Calculated properties

PBEsol run on RuNbO₄ (space group Cmmm), +1% (001) biaxial strain finished: V/N = 11.1 Å^3/atom
PBE run on tetragonal CsAuCl3 perovskite (space group I4/mmm) finished: V/N = 32.9 Å^3/atom; vs measured: volume 30.49 Å³/atom (diffraction)
r2SCAN run on BaTiO₃ (barium metatitanate) (space group Amm2) finished: V/N = 13.0 Å^3/atom; vs measured: volume 12.87 Å³/atom (diffraction)
r2SCAN run on zinc-blende gallium monoarsenide, +3% (001) biaxial strain finished: V/N = 23.5 Å^3/atom; vs measured: unstrained GaAs (F-43m): volume 22.59 Å³/atom (diffraction)
CHGNet 0.3.0 (machine-learned potential) run on Co₃RuSi₈ (space group Cmmm), at a pressure of 4 GPa finished: V/N = 13.2 Å^3/atom
LDA run on SnSiO4 (space group F-43m) finished: V/N = 21.9 Å^3/atom
PBE run on Na2PtO2 (space group Immm), +1.5% uniaxial strain along [001] finished: V/N = 14.2 Å^3/atom; vs measured: unstrained Na2PtO2 (Immm): volume 13.71 Å³/atom (diffraction)
SevenNet-0+D3(BJ) (machine-learned potential) run on CdHgSTe (space group P3m1) finished: V/N = 30.2 Å^3/atom
r2SCAN run on MgCu₄S₅ (space group I4̄) finished: V/N = 18.3 Å^3/atom
PBE+D3(BJ) run on NbCl₂Br₂ (space group Cm), at a pressure of 6 GPa finished: V/N = 22.1 Å^3/atom
MS2 run on TiMo (space group Pm3̄m) finished: V/N = 15.6 Å^3/atom
PBEsol run on Sc₂AlN₃ (space group P3̄m1), +0.8% [0001] uniaxial strain finished: V/N = 10.3 Å^3/atom
rev-vdW-DF2 run on LiInO₂ (lithium indate) (space group P4/mmm), at a pressure of 15 GPa finished: V/N = 9.5 Å^3/atom
LDA run on YSc₂P₃ (space group P4/mmm) finished: V/N = 19.0 Å^3/atom
r2SCAN run on Ga₂GeSiO₇ (space group Cm) finished: V/N = 11.0 Å^3/atom
MACE-MPA-0 (machine-learned potential) run on IrCu₅ (space group R3̄m), at a pressure of 3 GPa finished: V/N = 13.3 Å^3/atom
PBE run on Li2Ag2Sn2Sb3As (space group Fmm2), -2.4% biaxial strain in the (100) plane finished: V/N = 26.5 Å^3/atom
PBE run on Ti₆IrPd (space group P6̄m2) finished: V/N = 16.2 Å^3/atom
PET-OMat-S (machine-learned potential) run on TaZr₂C₃ (space group I4/mmm) finished: V/N = 12.4 Å^3/atom
LDA run on ScZr₂C₃ (space group I4/mmm), +1.5% (110) biaxial strain finished: V/N = 12.6 Å^3/atom
LDA+U run on LiBiV₄O₁₂ (space group P1̄), at a pressure of 10 GPa finished: V/N = 10.3 Å^3/atom
PBEsol run on TaNbP₂ (space group P6̄) finished: V/N = 17.5 Å^3/atom
PET-OMat-S (machine-learned potential) run on K₃TeF (space group Pm3̄m), +2.4% (001) biaxial strain finished: V/N = 31.4 Å^3/atom
PBE run on In₆GaAs₇ (space group R3m), -0.5% (0001) biaxial strain finished: V/N = 28.6 Å^3/atom